Computed values

| compound | space group | case | method | remark | result | measured |
|---|---|---|---|---|---|---|
| ordered Cd0.8Zn0.2Te | I-4m2, no. 119 | - | Stillinger-Weber (force field) | - | elastic constant C44 22.28 GPa; Poisson's ratio (Hill average) 0.307; longitudinal speed of sound in a polycrystal 3.484 km/s; transverse speed of sound in a polycrystal 1.839 km/s; elastic Debye temperature 191.3 K | - |
| SrGa2O4 (strontium gallate) | P2_1, no. 4 | - | GGA-PBEsol | - | volume 14.3 Å³/atom | SrGa2O4 (P21/c): volume 14.42 Å³/atom (diffraction) |
| InGa2AlAs4 | Pmm2, no. 25 | - | rVV10 | doubtful: it includes the strain energy of another functional's geometry | formation energy -0.30 eV/atom | - |
| GeZr2S3Se3 | P3m1, no. 156 | - | rVV10 | - | shear modulus (Hill average) 19.66 GPa; Young's modulus (Hill average) 50.10 GPa; elastic constant C11 108.8 GPa; elastic constant C12 33.52 GPa; elastic constant C13 13.96 GPa; elastic constant C33 39.78 GPa | - |
| RbSr2Ca3 | P4/mmm, no. 123 | - | HSE06 hybrid DFT | - | computed band gap 0.00 eV | - |
| NbVAg8 | Cmmm, no. 65 | - | r2SCAN meta-GGA | - | density 9.923 g/cm³; mean distance to the nearest neighbour 2.788 Å; lattice constant a 3.995 Å; lattice constant b 21.68 Å; lattice constant c 3.892 Å; mean distance from the Ag site to its 12 nearest neighbours 2.885 Å | - |
| TiNbAl | P6_3/mmc, no. 194 | under +1.2% shear between [11-20] and [1-100] | HSE06 hybrid DFT | without LO-TO splitting | highest zone-center phonon frequency 367 cm-1 | - |
| LaNiO2 | P4/mmm | -2.4% biaxial strain in the (001) plane, other dimensions held | HSE06 hybrid DFT | doubtful | energy relative to the unstrained cell 21.48 meV/atom; mean in-plane stress, positive in tension -11.30 GPa | - |
| MoNbAl6 | C2/m, no. 12 | - | r2SCAN meta-GGA | - | volume 15.4 Å³/atom | - |
| NiCuC4N4 | Cmcm | - | BEEF-vdW | doubtful: it relaxed to a cell whose proportions differ from the given one's by over 8% | net magnetic moment 0.10 μB/atom | - |
| rock-salt InN | Fm-3m | -0.8% biaxial strain in the (110) plane | PET-OMAD-S (machine-learned potential) | - | energy relative to the unstrained cell 1.867 meV/atom; mean in-plane stress, positive in tension -2.955 GPa | - |
| CoInSb | F-43m, no. 216 | - | MACE-MPA-0 (machine-learned potential) | - | volume 19.9 Å³/atom | - |
| CaMgSe2 | C2/m, no. 12 | - | DFT-LDA | - | volume 26.6 Å³/atom | - |
| InMoO4F | C2/m, no. 12 | at p = 1.5 GPa | HSE06 hybrid DFT | - | computed smallest direct gap 5.504 eV | - |
| Zr8Pt2CuNi | I4/mmm, no. 139 | - | GGA-PBEsol | - | density of states within about 0.4 eV of the Fermi level 0.756 states/eV per atom; shear modulus (Hill average) 48.16 GPa; Young's modulus (Hill average) 129.2 GPa; highest zone-centre vibration of the computed cell 227.4 cm⁻¹; energy of mixing from Zr4PtCu and Zr4PtNi in the P4/mmm structure 5.664 meV/atom; Poisson's ratio (Hill average) 0.342 | - |
| W3HfSe4Te4 | Pmm2, no. 25 | - | r2SCAN meta-GGA | - | density of states within about 0.4 eV of the Fermi level 0.305 states/eV per atom | - |
| MgZn2N2 | P-3m1, no. 164 | - | r2SCAN meta-GGA | - | volume 10.9 Å³/atom | - |
| NaBaYWO6 | F-43m | - | GGA-PBEsol | without LO-TO splitting | highest zone-center phonon frequency 876 cm-1 | - |
| MgCuPd2 | P4/mmm, no. 123 | - | r2SCAN meta-GGA | - | lowest optical phonon at the zone centre (negative if imaginary) 93.63 cm⁻¹ | - |
| Cs2RbAsF6 | Fm-3m | +1.6% uniaxial strain along [110] | HSE06 hybrid DFT | - | density 4.154 g/cm³; mean distance to the nearest neighbour 2.376 Å; shortest distance from Cs to its first shell of neighbours 3.335 Å; longest distance from Cs to its first shell of neighbours 3.434 Å; mean transverse strain -0.569 % | - |
| D03 Fe3Ga | Fm-3m | +6.75% shear strain between [001] and [110] | TM | - | density of states within about 0.2 eV of the Fermi level 0.872 states/eV per atom; mean Fermi velocity 2.910 10⁵ m/s; spin polarisation near the Fermi level -46.57 %; largest spin moment on one atom 2.411 μB | unstrained Fe3Ga (Fm-3m): ordered moment 2.18 μB (for Fe, 298 K, site D) |
| Zr3C2N | P-3m1, no. 164 | - | GGA-PBEsol | - | volume 12.4 Å³/atom | - |
| ScYO3 | P21/m | - | r2SCAN meta-GGA | - | lowest optical phonon at the zone centre (negative if imaginary) -47.73 cm⁻¹; mean electronic relative permittivity 3.943; long-wavelength refractive index (mean over directions) 1.986 | - |
| ZnVN2 | R-3m | - | PET-OMAD-S (machine-learned potential) | - | shear modulus (Hill average) 73.66 GPa; Young's modulus (Hill average) 200.7 GPa; elastic constant C11 422.4 GPa; elastic constant C12 128.0 GPa; elastic constant C13 171.6 GPa; elastic constant C33 398.5 GPa | - |